With revPBE, we obtain for ZrCl3 (space group P63/mcm, #193) (remark: it relaxed far from the starting structure) a cell length a of 8.390 Å and a c of 6.118 Å. Experimentally, it has a = 6.383, c = 6.139 Å. With DFT-r2SCAN, we obtain for PrOs2Si2 (space group I4/mmm, #139) an electric field gradient (EFG) Vzz at osmium nuclei of 18.9 ×10²¹ V/m², an Os-site field-gradient asymmetry parameter of 0.00, an Os quadrupolar coupling magnitude of 393 MHz and a frequency of the uppermost Os NQR line of 197 MHz. Calculations on Y2Co2Al (space group Immm) with r2SCAN+SOC yield a magnetocrystalline anisotropy coefficient of 0.20 MJ/m³, a magnetocrystalline anisotropy energy of 0.060 meV per magnetic atom, an anisotropy field of 1.8 T, a magnetic hardness parameter κ of 1.81 and a theoretical (BH)_max of 15 kJ/m³. Calculations on the Mössbauer hyperfine parameters of 193Ir in Ba3ZnRuIrO9 (space group P-3m1, #164) with DFT-r2SCAN yield an Ir quadrupole splitting of -2.13 mm/s, an electric field gradient (EFG) Vzz at iridium nuclei of -13.4 ×10²¹ V/m² and an Ir-site field-gradient asymmetry parameter of 0.41. With r2SCAN+SOC, we obtain for MnFeCoGa (space group Pmmm, #47) an anisotropy field of 2.9 T. With r2SCAN+rVV10, we obtain for C3H10Br3HgN (space group P21/c, #14) a Hg quadrupolar coupling magnitude of 331 MHz and a frequency of the uppermost Hg NQR line of 166 MHz. With DFT-r2SCAN, we obtain for MgIrO4 (space group Pnc2, #30) a S_vib(50 K) of 4.2 J/(mol K). Calculations on La3Al2VO9 (space group C2/m, #12) with r2SCAN+SOC yield a magnetocrystalline anisotropy energy of 0.0021 meV per magnetic atom. Calculations on CuIn2SeS3 (space group P1, #1) with DFT-r2SCAN yield an RMS atomic displacement (Se, a axis, 298 K) of 0.127 Å, an rms displacement of Se along the b axis at 298 K of 0.124 Å, a 298 K rms displacement ⟨u_c²⟩^(1/2) of selenium atoms of 0.133 Å, an RMS atomic displacement (S, a axis, 298 K) of 0.122 Å, an rms displacement of S along the b axis at 298 K of 0.133 Å and a 298 K rms displacement ⟨u_c²⟩^(1/2) of sulfur atoms of 0.119 Å. With r2SCAN+rVV10 shifted to the HSE06 gap, we obtain for ReCl3 (space group R-3m, #166) an α_direct at λ = 589 nm of 22 per μm. Calculations on sodium on the cadmium site (Na_Cd) in Na3Cd2AsO6 (space group C2/m, #12) (in the growth that favours it most) with r2SCAN with HSE06 band edges (remark: further charges may be stable) yield a defect formation energy at mid-gap of 0.19 eV. With r2SCAN+SOC, we obtain for Ti6Fe5Pt (space group Cmmm, #65) a magnetocrystalline anisotropy coefficient of 0.055 MJ/m³ and a magnetocrystalline anisotropy energy of 0.011 meV per magnetic atom.